Simulation summary

crystal & space group & functional & computed band gap [eV] & experiment \\
\hline
ScSbTe3 & P21/m & DD-RSH-CAM with spin-orbit coupling & 0.8 & - \\
CeNi$_2$Zn & P6$_3$/mmc, no. 194 & r2SCAN meta-GGA & 0.0 & - \\
Ag$_4$Na$_8$Rb & I4/mmm, no. 139 & r2SCAN meta-GGA & 0.0 & - \\
As$_3$Ga$_4$P & P-43m, no. 215 & HSE06 hybrid DFT & 1.8 & As3Ga4P (alloy, F-43m): band gap 1.72 eV (film, photoluminescence) \\